Task: estimate the SCAN+rVV10 result for zircon-type lutetium vanadate.
Answer: V/N 12.6 Å^3/atom
In experiments on it, the volume is 12.80 Å³/atom (298 K, diffraction).

Q: What does r²SCAN give for the Pb4SnSeTe4(11-20) surface in R-3m, #166 (thickness t = 9.0 Å)?
A: The CBM depth below vacuum is 3.72 eV.

Q: What does N12 give for Ba2ZrS2Te2 in I4/mmm, #139?
A: The V/N is 30.5 Å^3/atom.

Q: What does PBEsol give for MgZnFe2Pd12 in I4/mmm?
A: The formation energy from the elements is -0.24 eV per atom.

Q: What does PBEsol+SOC give for a (100)-oriented surface of uranium iron silicide UFe2Si2 in I4/mmm, #139 (thickness t = 3.9 Å)?
A: The surface energy is 2.13 J m⁻².

Q: What does r²SCAN give for the (100) surface of Mg2HgZnSe4 in I-42m (14.8 Å film)?
A: The CBM depth below vacuum is 4.29 eV.

Task: estimate the HSE06 result for a (110)-oriented surface of nickel aluminum phosphide NiAlP in F-43m, #216 (thickness t = 15.4 Å).
Answer: work function φ 4.27 eV

Q: What does r2SCAN+D4 give for Cd4Zn3S5Te2 in R3m, #160?
A: The calculated E_gap (HOMO-LUMO) is 0.053 eV.

Task: estimate the PET-OMat-S (machine-learned potential) result for intermetallic Pd5Ni in P4/mmm, #123.
Answer: c44 78.65 GPa, Hill-averaged Poisson ratio 0.362, longitudinal sound velocity v_l (polycrystalline) 4.528 km/s, polycrystalline transverse sound velocity 2.103 km/s and θ_D^el 288.5 K

Q: What does HSE06 give for the intermetallic Y2RhSn(010) surface in P21/m, #11 (thickness t = 3.9 Å)?
A: The work function φ is 3.58 eV.

Task: estimate the r²SCAN result for a neutral zinc-on-rhodium antisite in intermetallic Ca2Rh3Zn in R-3m, #166 (24-atom host supercell).
Answer: average DOS within approximately ±0.4 eV of the Fermi level 0.658 states/eV per atom

Q: What does LDA give for a neutral Zr vacancy (11-fold site) in Zr6SnBi2 in P31m (27-atom cell)?
A: The average DOS within approximately ±0.4 eV of the Fermi level is 0.650 states/eV per atom.

Q: What does r²SCAN give for the sodium gold chloride Na5AuCl4 in C2/m, #12?
A: The V/N is 22.7 Å^3/atom.

Task: estimate the OFR2 result for a phosphorus substitutional on nitrogen (next to 3 Hf and 3 Sc) in scandium hafnium nitride Sc2HfN3 in P-3m1, #164 (1 out of 12) (remark: doubtful: it includes the strain energy of another functional's geometry).
Answer: substitutional energy 3.75 eV

Q: What does MACE-MPA-0 (machine-learned potential) give for the (101) surface of Ta4NiP in P4/mcc (7.6 Å film)?
A: The surface energy is 2.31 J m⁻².

Task: estimate the r2SCAN+D3(BJ) result for a sheet of Te2SeO7 in Pmn21 (1 layer).
Answer: CBM depth below vacuum 4.76 eV

Task: estimate the r2SCAN+D3(BJ)-ATM result for a neutral tungsten-on-molybdenum antisite in intermetallic TaVW4Mo2 in P-4m2, #115 (32-atom host supercell).
Answer: average DOS within approximately ±0.4 eV of the Fermi level 0.426 states/eV per atom

Q: What does LDA give for the tin zirconium oxide SnZrO3 in P4mm, #99?
A: The electron effective mass is 0.34 m0.

Task: estimate the SevenNet-l3i5 (machine-learned potential) result for the (10-10) surface of MgHf2Ni4Al in P-3m1 (10.7 Å film).
Answer: surface energy 2.04 J m⁻²

Q: What does HSE06+D3(BJ) give for Ta2NbMoS8 in Pmm2?
A: The average DOS within approximately ±0.4 eV of the Fermi level is 0.375 states/eV per atom.

Q: What does rigid-ion Morse (force field) give for the ilmenite nickel titanium trioxide(11-20) surface (thickness t = 10.0 Å) (remark: not the ground state)?
A: The surface energy is 1.79 J m⁻².

Q: What does r²SCAN give for the intermetallic Ti2NiZn5(100) surface in I4/mmm, #139 (thickness t = 5.7 Å)?
A: The average DOS within approximately ±0.2 eV of the Fermi level is 0.785 states/eV per atom.

Task: estimate the HSE06 result for Y2SiSe in R-3m (remark: doubtful: it includes the strain energy of another functional's geometry).
Answer: formation energy from the elements -1.51 eV per atom

Q: What does r²SCAN give for WTiO4 in Pmc21?
A: The V/N is 16.4 Å^3/atom.